Calculated properties

According to r2SCAN meta-GGA, the (11-20) surface of PtAuIn4 (R-3m) (4.6 Å film) has a workfunction of 4.21 eV.
According to DFT-LDA, the (100) face of NiCu$_2$ (C2/m) (15.2 Å film) has a N(E) within ~0.2 eV of E$_F$ of 0.868 states/eV per atom.
According to r2SCAN meta-GGA, the (101) face of Sr-122 (I4/mmm) (11.3 Å film) (remark: doubtful) has a workfunction of 4.47 eV.
According to r2SCAN meta-GGA, S substituting for Cl in Na6O2BrCl (Fm-3m) (1 in 4) has a length of lattice vector a of 8.985 angstrom, an avg. dopant–NN distance (12 neighbors) of 3.064 angstrom and a relative change in volume per atom of -0.220 %.
According to MACE-MPA-0 (machine-learned potential), the (110) face of lithium (Fm$\bar{3}$m) (9.2 Å film) has a surface energy per unit area of 0.48 J/m2.
In the lab, NbC (Fm-3m) shows a volume of 11.16 Å³/atom (diffraction). According to MEAM (force field), B1 niobium carbide has a volume of 11.9 Å^3/atom.
At the HSE06 hybrid DFT level, Cd-site In (InCd) in CdZn$_5$STe$_5$ (P3m1) (1 in 4) (remark: doubtful: differences from other cells or methods may come from unequal k-meshes, smearings or other settings) shows a computed max. energy gap near E$_F$ of 1.088 eV, a net magnetic moment of the simulation cell (spin only) of 0.000 μB and a max. atomic spin moment m$_s$ of 0.000 μB.
At the DFT (PBE) level, the (110) surface of NbMo (Pm-3m) (11.4 Å film) shows a workfunction of 4.44 eV.
At the PBEsol+U level, the (010) face of ScCu$_2$InO$_4$ (C2/m) (6.5 Å film) (remark: doubtful: it includes the strain energy of another functional's geometry) shows a surface energy per unit area of 1.09 J/m2.
According to DFT (PBE), Ga substituting for Zn in Hf2CuZnSi4 (P-4m2) (1 in 4) has a N(E) within ~0.4 eV of E$_F$ of 0.184 states/eV per atom.
In experiments on GaSe (phase not stated), the electron mass is 0.3 m_e (along c, direct-gap conduction band minimum). According to r²SCAN+D3(BJ)-ATM, δ-GaSe (P63mc) has an electron effective mass m* of 0.15 m₀.
At the DFT (PBE) level, Li3SbTe4 (P-43m) shows a length of lattice vector a of 6.829 angstrom.
According to DFT (PBEsol), a neutral Nb-site vacancy (VNb) in a sheet of NbWS$_4$ (36-atom cell, from the pure elements) (remark: doubtful: it includes the strain energy of another functional's geometry) has a formation energy E$_f$ of 7.00 eV.
In the lab, BaO (Fm-3m) shows a band gap of 3.98 eV (NaCl structure, 2 K, direct, at X). At the DFT (PBE) level, rock-salt BaO (Fm-3m) shows a computed E$_g$ of 1.95 eV.
At the DFT (PBEsol) level, Mg$_2$CdZnO$_4$ (P4mm) shows a low-frequency dielectric constant of 24.2.
According to DFT (PBEsol), a neutral Ge-site vacancy (VGe) in Ge$_2$SiN$_4$ (I$\bar{4}$2d) (28-atom cell) has a net magnetic moment of the simulation cell (spin only) of 4 μB and a max. atomic spin moment m$_s$ of 0.435 μB.